LDA predicts that Zn$_6$S$_3$Se$_2$Te (#156) (+1.5% biaxial strain in the (0001) plane) has a volume of 21.5 Å³ per atom. SevenNet-0 (machine-learned potential) predicts that ZnCu$_2$SnTe$_3$Se (#8) has a volume of 28.1 Å³ per atom. TM gives MgZrCuAg (#216) a volume of 17.3 Å³ per atom. r²SCAN gives La2W4SiGe3C2 (I4mm) (+1.6% uniaxial strain along [110]) a volume of 17.0 Å³ per atom. PBEsol gives LiVCoAl (#216) (-1.2% biaxial strain in the (001) plane) a volume of 11.4 Å³ per atom. PBEsol gives VNi$_2$Si$_2$ (#139) a volume of 12.1 Å³ per atom. HSE06 predicts that ordered Hg$_{0.25}$Cd$_{0.75}$S$_{0.5}$Se$_{0.5}$ (#160) has a volume of 27.3 Å³ per atom. PBEsol predicts that AuBeAs (P63mc) has a volume of 16.9 Å³ per atom. PBEsol predicts that Au$_3$Sn$_6$BiSb$_2$ (#12) (-0.75% uniaxial strain along [001]) has a volume of 25.4 Å³ per atom. PBEsol gives AlNi (R-3m) a volume of 12.2 Å³ per atom. In experiments on AlNi (Pm-3m), the volume is 11.96 Å³/atom (diffraction). r²SCAN predicts that GaAl3N4 (Amm2) (-1% uniaxial strain along [100]) has a volume of 10.6 Å³ per atom. PET-OMat-S (machine-learned potential) gives B$_4$PAsSb$_2$ (#25) a volume of 15.5 Å³ per atom.